DFT results

CaSb2O4 in C2/m, No. 12; HSEsol; average volume per atom 16.6 Å³/atom
Ta2N in P42/mnm, No. 136; r2SCAN; average volume per atom 13.5 Å³/atom
NaBiFeNbO6 in R3, No. 146; r²SCAN+U; average volume per atom 12.4 Å³/atom
Te4Se in P3121; r²SCAN+rVV10; average volume per atom 32.6 Å³/atom
FeTe in Cmme, No. 67; r2SCAN; average volume per atom 26.7 Å³/atom; vs observed: FeTe (P63/mmc): volume = 17.67 Å³/atom (diffraction)
Lu2Cu3FeO6 in C2/m, No. 12; r²SCAN+U; average volume per atom 13.4 Å³/atom
Cs2LuGaO4 in P63mc; r²SCANh; average volume per atom 22.7 Å³/atom
Tl3MoF6 in R-3, No. 148; r²SCAN+U; average volume per atom 19.2 Å³/atom